With r2SCAN, we obtain for Sr2Ag2TeSeF2 [P4mm] a vibrational Helmholtz energy A_vib at 50 K of 24 meV per atom, a vibrational Helmholtz energy A_vib at 100 K of 18 meV per atom, a vibrational Helmholtz energy A_vib at 200 K of -7 meV per atom, a vibrational Helmholtz energy A_vib at 298 K of -44 meV per atom, a vibrational Helmholtz energy A_vib at 600 K of -199 meV per atom and a vibrational Helmholtz energy A_vib at 1000 K of -465 meV per atom.
Experiment gives WN (P-6m2) a bulk modulus of 383 GPa. Calculations on WN [Pm-3m] with r2SCAN yield a pressure derivative of the highest mode frequency of 4.2 cm-1/GPa, a γ_i of the highest-frequency mode of 2.65, a minimum of −∂ln ω_i/∂ln V over modes with ω_i ≥ 50 cm-1 of 0.47 and a volumetric elastic modulus of 372 GPa.
Calculations on BaLa2Ta2N6 [I4/mmm, No. 139] with r2SCAN yield a % change in a per 1% change in cell volume of 0.27 and a relative change in cell parameter c (%) for a relative volume change of 1% of 0.45.
With r2SCAN, we obtain for Ba2Bi2Si4O13 [C2/c, No. 15] (absolute temperature 600 K) a median mean free path of heat carriers of 7.0 nm, a κ-weighted median phonon speed of 2.0 km/s and a thermal-conductivity-weighted median phonon lifetime of 3.1 ps.
With r2SCAN, we obtain for Sr3ErRhO6 [R-3c, No. 167] a volume of 14.1 A^3/atom.
Calculations on In4SnSe8 [R3m, No. 160] (absolute temperature 300 K) with r2SCAN+rVV10 yield a median mean free path of heat carriers of 60 nm, a κ-weighted median phonon speed of 2.0 km/s and a thermal-conductivity-weighted median phonon lifetime of 26 ps.
With r2SCAN+U, we obtain for orthorhombic CrVO4 [Cmcm] (at 600 K) a median mean free path of heat carriers of 28 nm, a κ-weighted median phonon speed of 3.6 km/s and a thermal-conductivity-weighted median phonon lifetime of 7.0 ps.
With r2SCAN, we obtain for Hf2V3Ni [R-3m] a ħω_max of 38 meV.